Simulation summary

monoclinic Cl1 H2 Lu1 S2 [P2<sub>1</sub>/m, No. 11] was studied in DFT (PBEsol) (remark: without LO-TO splitting), where its highest-frequency Γ mode without LO–TO splitting equals 2539 cm-1. rhombohedral Cl2 K5 N1 [R-3m, No. 166] was studied in DFT (r2SCAN), where its electronic DOS in a window of about ±0.2 eV centered on the Fermi energy equals 0.452 states/eV per atom. tetragonal Cr1 N1 Zr1 [P4/nmm, No. 129] was studied in HISS, where its volume per atom equals 11.9 Å^3/atom. Within HSEsol, cubic Mg2 O1 Sc6 [Fm-3m, No. 225] is found to have an electronic DOS in a window of about ±0.2 eV centered on the Fermi energy of 0.686 states/eV per atom, an arithmetic mean of the Voigt and Reuss shear moduli of 48.61 GPa, a polycrystalline Young's modulus (Hill) of 117.7 GPa, an elastic constant C<sub>11</sub> of 108.2 GPa, an elastic constant C<sub>12</sub> of 47.68 GPa and an elastic constant C<sub>44</sub> of 66.79 GPa. Within DFT (r2SCAN), orthorhombic Co2 Fe6 Ni1 Si3 [Imm2, No. 44] is found to have a net magnetization of 1.33 μB per atom. Within hybrid DFT (HSE06), orthorhombic Cr1 Pt4 V1 [Pmmm, No. 47] (-3% [010] uniaxial strain) (remark: doubtful: the cells may be in different spin or electronic states, so their differences needn't come from the stated change) is found to have a volume per atom of 14.9 Å^3/atom. orthorhombic Mg2 Pd1 Zn1 [Immm, No. 71] was studied in HISS, where its computed E<sub>gap</sub> equals 0.00 eV. orthorhombic Al1 Cu1 Pt1 [Ama2, No. 40] was studied in PET-MAD-S 1.6 (machine-learned potential), where its ΔE<sub>f</sub> equals -0.63 eV per atom. Within hybrid DFT (HSE06), hexagonal Ca3 Si5 [P-62m, No. 189] (remark: without LO-TO splitting) is found to have a highest-frequency Γ mode without LO–TO splitting of 468 cm-1. tetragonal strontium thiogallate (SrGa<sub>2</sub>S<sub>4</sub>) [I422, No. 97] was studied in hybrid DFT (HSE06), where its computed E<sub>g</sub> (direct) equals 4.088 eV and its hole effective mass m<sub>h</sub>* harmonically averaged over directions equals 0.824 m_e. CdGe2Br6 [C2/m] was studied in r²SCAN+rVV10, where its volumetric mass density equals 4.676 g cm⁻³, its average nearest-neighbor distance ⟨d<sub>NN</sub>⟩ equals 2.797 Å, its a equals 17.11 Å, its unit-cell parameter b equals 3.987 Å, its cell parameter along the c axis equals 7.833 Å and its β angle of the conventional unit cell equals 101.6 °. Ca3SiO [Imma] (on the lattice of Sr3SiO) was studied in N12-SX, where its computed E<sub>g</sub> (direct) equals 0.835 eV. In experiments on unstrained Ca3SiO (Imma), the band gap is 0.87 eV (powder, diffuse reflectance). Within r²SCAN+D3(BJ), monoclinic Al1 As2 Ga1 Mg2 O2 [Pc, No. 7] is found to have a direction-averaged optical dielectric constant of 6.829 and a zero-frequency electronic refractive index (directional average) of 2.613. monoclinic Ir1 Si1 Te1 [P2<sub>1</sub>/c, No. 14] was studied in DFT (PBEsol) (remark: doubtful), where its direction-averaged optical dielectric constant equals 18.57, its average lattice thermal conductivity at 300 K equals 28.54 W/mK, its Tr(κ<sub>L</sub>)/3 at 300 K with zero isotopic mass variance equals 29.69 W/mK and its zero-frequency electronic refractive index (directional average) equals 4.309. Within DFT-LDA, tetragonal nickel germanide (NiGe) [P4/nmm, No. 129] is found to have a ΔE<sub>f</sub> of -0.28 eV per atom. cubic tungsten triselenide (WSe<sub>3</sub>) [Pm-3m, No. 221] ((001)-plane biaxial strain: +0.8%) was studied in SOGGA11, where its mean in-plane stress (negative in compression) equals 1.347 GPa.